First-principles data

| formula | symmetry | system | theory | remark | result | experiment |
|---|---|---|---|---|---|---|
| LaNbO4 | P-4m2 | - | PBE | - | calculated smallest direct gap 2.095 eV | LaNbO4 (C2/c): optical gap 4.35 eV (from a fit that allows for excitons, at an unstated temperature, by diffuse reflectance, on a powder) |
| Cs2 Mn1 S2 | Ibam | +1.5% uniaxial strain parallel to [001] | PBE | - | net moment 1.00 μB/atom | - |
| CuAu-I ordered In0.5Ga0.5As | - | - | PBE+D3 | doubtful: the k-mesh, or the interpolation on it, may be too coarse | longitudinal speed of sound in a polycrystal 4.278 km/s; transverse speed of sound in a polycrystal 2.378 km/s; elastic Debye temperature 266.1 K | - |
| Al3 As1 Sb2 | Cc | - | r2SCAN | - | density 4.072 g/cm³; mean distance to the nearest neighbour 2.539 Å; lattice constant a 7.360 Å; lattice constant b 12.76 Å; lattice constant c 7.352 Å; β of the conventional cell 109.3 ° | - |